First-principles data

CuAuO2 (space group P6_3/mmc) by r²SCAN -> net magnetization 0.4 μ_B/atom
V3NiSb4 (space group Cmcm) by r²SCAN -> formation energy from the elements -0.2 eV per atom
Li2PuO3 (space group Cmmm) by r²SCAN (remark: the magnetic order is undecided) -> maximum local moment m_max 3.57 μ_B, μ_0M_s 0.63 T, magnetic energy difference ΔE = E_other − E_FM (lowest-energy other order) 0.0 meV per magnetic atom
Be7Se2Br10 (space group P1) by PBE -> D_calc 3.31 g/cm³, energy relative to the most stable decomposition products 35 meV atom⁻¹, atomization energy per atom 3.33 eV per atom
TaI2Br3 (space group C2/m) by r²SCAN+rVV10 -> volume per atom 34 A^3/atom
Ca3SbCl3 (space group Pm-3m) by r²SCAN+rVV10 -> D_calc 2.79 g/cm³, energy relative to the most stable decomposition products 75 meV atom⁻¹, atomization energy per atom 4.10 eV per atom
Rb2CoI4 (space group P2_1/m) by r²SCAN+rVV10 -> volume per atom 42 A^3/atom; vs measured: volume = 43.51 Å³/atom (diffraction)
K2AgSb (space group Cmcm) by HSE06 -> net magnetization 0.0 μ_B/atom